DFT results

Ag (space group Fm-3m), (001) surface, 10.1 Å film / DFT-PBEsol / surface energy γ 1.07 J/m^2; vs experiment: Ag (Fm-3m): mean surface energy = 1.14 J/m² (crystal-vapor)
Cd4Se3Te (space group P3m1), neutral Te vacancy, 32-atom cell / DFT-PBE / average outward breathing displacement of the defect's nearest neighbours -0.267 Å / largest displacement magnitude among host-lattice atoms 0.711 Å
Zr₂CN (space group #123), neutral Zr vacancy (next to 5 C and 1 N), 48 atoms per supercell / DFT-PBE / density of states within about 0.4 eV of the Fermi energy 0.268 states/eV per atom
ScIn₂GaN₄ (space group #65) / DFT-PBE / volume per atom 12.0 Å³/atom
CrO₃ (space group #40), substitutional Ta on the Cr site, doped with 12.5% tantalum / PBE+D3(BJ) / net spin magnetisation per cell 1.001 μB / largest atomic spin magnetic moment 0.481 μB
ordered Hf₀.₂₅Zr₀.₇₅O₂ (space group #25) / DFT-r2SCAN / unit-cell edge length a 3.593 Å / unit-cell edge length b 7.184 Å / unit cell dimension c 5.213 Å
Ga₂AlSb₃ (010) (space group #44), 13.0 Å thick / DFT-PBEsol / surface energy γ 0.54 J/m^2
α-quartz SiO₂, neutral O vacancy, 27-atom simulation cell, Si-rich chemical potentials / PBE+D3 (remark: doubtful: it includes the strain energy of another functional's geometry) / ΔEf 1.18 eV
In₃GaSe₃S (space group #6) / PBE+D3(BJ) / volume per atom 27.3 Å³/atom
Cs₂LiVS₄ (100) (space group #70), 5.8 Å thick / DFT-PBE / surface energy γ 0.80 J/m^2
GeSiCSn (11-20) (space group #160), 7.5 Å thick / DFT-PBE / electron affinity χ 4.26 eV
CaCdSn (space group P31m), neutral Sn vacancy (next to 3 Ca and 6 Cd), 27-atom cell, from the pure elements / DFT (LDA) / ΔEf 1.55 eV
WMoSe4 (space group P-6m2) / PBE+D3(BJ) / compression modulus 57 GPa
HfS3, sheet / DFT-PBE / IP 5.99 eV
rock-salt MgO (110), 15.0 Å thick / DFT-PBEsol / electron affinity χ 2.57 eV; vs experiment: MgO (Fm-3m): electron affinity = 1 eV
Lu₂CdS₄ (space group #141), neutral S vacancy, vs. pure elements, 28 atoms/cell / DFT-PBE (remark: doubtful: it includes the strain energy of another functional's geometry) / ΔEf 3.01 eV
HfN (space group P63/mmc) / SevenNet-0 (machine-learned potential) / volume per atom 11.7 Å³/atom; vs experiment: HfN (Fm-3m): volume = 11.53 Å³/atom (diffraction)
Na₄RuPtSb₄ (space group #2), neutral Sb vacancy, 30 atoms per supercell / BLYP / density of states within about 0.4 eV of the Fermi energy 0.505 states/eV per atom
GeSb2Se4 (space group R3m), sheet, 1 layer / HSEsol (remark: doubtful) / IP 5.07 eV
lonsdaleite (C) (space group #194), neutral vacancy, 72 atoms per supercell / DFT-r2SCAN / calculated energy of the lowest unoccupied state relative to the highest occupied state 0.000 eV
LiMnVO₄ (space group #63), substitutional N on the O site (4-fold site), doped with 12.5% nitrogen / DFT-HSE06 (remark: not the ground state) / calculated widest band gap in the vicinity of the Fermi level 0.878 eV / calculated energy of the lowest unoccupied state relative to the highest occupied state 0.124 eV / net spin magnetisation per cell 9 μB / largest atomic spin magnetic moment 4.203 μB
ZrSSe (space group #156), 2D sheet, 3-layer slab / PBE+D3(BJ) / electron affinity χ 5.29 eV
ilmenite-type ZnTiO₃ (0001) (space group #148), 18.8 Å thick / DFT (LDA) / electron affinity χ 3.81 eV
BiSbSe₃ (space group #160) / PET-OMat-S+D3(BJ) (machine-learned potential) / volume per atom 27.4 Å³/atom
ordered Hf₀.₇₅Zr₀.₂₅N (space group #123), substitutional B on the N site (next to 2 Hf and 4 Zr), 1/16 substitution / SevenNet-0 (machine-learned potential) / energy of substitution 1.61 eV
Li3AuS2 (space group Ibam), (010) surface, 16.9 Å film / HSE06@PBE / IP 4.53 eV
HfTaSe₄ (space group #10), 2D sheet, thickness 1 layer / PBE+D3(BJ) / E_f -0.92 eV/atom
MnCoNi₆ (space group #123) / PBE+rVV10L / density of states within about 0.4 eV of the Fermi energy 1.167 states/eV per atom / spin polarisation of the electronic states near the Fermi level -45.62 % / largest atomic spin magnetic moment 3.254 μB
Ga₄Al₂P₅As (space group #25), neutral P vacancy (site 1 of 5), vs. pure elements, 48 atoms/cell / DFT-r2SCAN (remark: doubtful: it includes the strain energy of another functional's geometry) / ΔEf 3.96 eV
ordered Mg₀.₅Zn₀.₅Te (space group #156) / DFT-PBEsol (remark: doubtful) / mean high-frequency relative permittivity 7.218 / n_avg (long-wavelength limit, mean over directions) 2.687
D024 HfPd₃, substitutional Ta on the Hf site (site 1 of 2), doped with 25% tantalum / DFT-PBE / density of states within about 0.4 eV of the Fermi energy 0.307 states/eV per atom
ZrTiPd2Si4 (space group Pm) / DFT-PBEsol / density of states within about 0.4 eV of the Fermi energy 0.370 states/eV per atom